crystal & space group & system & method & remark & calculated energy gap [eV] & measured \\
\hline
monoclinic POF & P2$_1$ & - & HSE06+D3 & - & 5.34 & - \\
MgSnCSe & C2 & - & r2SCAN meta-GGA & - & 0.61 & - \\
rhombohedral TlTaF$_6$ & R$\bar{3}$ & - & DFT (PBEsol) & - & 4.88 & - \\
hexagonal SrCuSn & P6$_3$/mmc & - & WC & - & 0.00 & - \\
trigonal WSeTe & P$\bar{3}$m1 & - & HSE06+D3(BJ) & - & 0.91 & - \\
LiCu3ZrTe4 & P-43m & +3.6% shear strain between [001] and [110] & LAK & - & 1.60 & - \\
Sn2S3Se & P-1 & -3.6% biaxial strain in the (001) plane & HSE06+D3(BJ) & - & 1.18 & - \\
orthorhombic Ni$_3$Cu$_2$Zn$_3$ & Immm & - & DFT (PBEsol) & - & 0.00 & - \\
monoclinic Sr$_2$ZrHfO$_6$ & P2$_1$/c & - & HSE06 hybrid DFT & - & 5.51 & - \\
rhombohedral CoAl$_6$ & R$\bar{3}$m & moments aligned ferromagnetically & r2SCAN meta-GGA & - & 0.00 & - \\
Rh2Co & C2/m & -1.5% uniaxial strain along [010] & PBEsol+DMFT & - & 0.00 & - \\
trigonal Hf$_3$Ti$_2$Se$_9$Te & P3m1 & [11$\bar{2}$0] axis strained uniaxially by -3% & HSE06+D3(BJ) & - & 0.00 & - \\
monoclinic C$_7$H$_3$F$_2$N & P2$_1$/m & - & HSE06+D3(BJ) & - & 4.45 & - \\
orthorhombic In$_2$ZnN & Cmcm & [100] axis strained uniaxially by +1.5% & DFT-LDA & - & 0.00 & - \\
BeAu2GeSe4 & Ama2 & on the lattice of BeAg2GeSe4 & r²SCAN-L & - & 0.00 & - \\
trigonal BaZn$_2$P$_2$ & P$\bar{3}$m1 & - & r2SCAN meta-GGA & - & 0.78 & - \\
rhombohedral zinc telluride (ZnTe) & R$\bar{3}$m & - & HSE12s & - & 1.71 & ZnTe (zincblende, F-43m): band gap = 2.28 eV (300 K) \\
trigonal Ba$_3$SrFe$_2$Se$_9$ & P3m1 & P = 6 GPa & HSE06 hybrid DFT & not the ground state & 0.00 & - \\
orthorhombic MgCu$_2$ZnO$_4$ & Pmm2 & fixed MgSn$_2$ZnO$_4$ cell & rev-vdW-DF2 & - & 0.00 & - \\
wurtz-stannite Cu$_2$FeSiS$_4$ & - & spin spiral with a rotation angle of 90° & HSE06 hybrid DFT & - & 2.28 & - \\
tetragonal AuNiP & P4/nmm & - & HSE06 hybrid DFT & - & 0.00 & - \\
tetragonal CaAu$_2$Sn$_7$ & I4/mmm & uniaxially strained by +2.25% along [001], zero transverse strain & HSE06 hybrid DFT & - & 0.00 & - \\
monoclinic platinum silicide (PtSi) & C2/m & - & optB88-vdW & - & 0.00 & PtSi (B31, Pnma): band gap = 0 eV (a metal, no gap) \\
Pb2HfTiO6 & P4/mmm & P4/mmm order with 33% unlike pairs & DD-RSH-CAM & - & 3.55 & - \\
Nb3SnS5Se3 & P3m1 & at 2 GPa & TASK & - & 0.00 & - \\
tetragonal Ba$_2$ScO$_4$ & I4/mmm & - & DFT (PBEsol) & - & 0.00 & - \\
LiRuC2O6 & R-3 & - & HSE06 hybrid DFT & - & 2.17 & - \\
tetragonal CsKSe & P4/nmm & fixed CsTlSe cell & AM05 & - & 2.10 & - \\
trigonal VSn$_2$SSe$_5$ & P3m1 & - & DFT-LDA & - & 0.00 & - \\
tetragonal BaSrMgS$_2$I$_2$ & I4mm & - & DD-RSH-CAM & - & 3.82 & - \\
tetragonal CaTiO3 & I4/mcm & +0.75% shear strain between [100] and [001] & DFT (PBEsol) & - & 2.37 & unstrained CaTiO3 (orthorhombic perovskite, Pnma): band gap = 3.5 eV \\
NaCrHfTe4 & Cm & spins alternating (001) planes & r²SCAN+rVV10 & - & 0.35 & - \\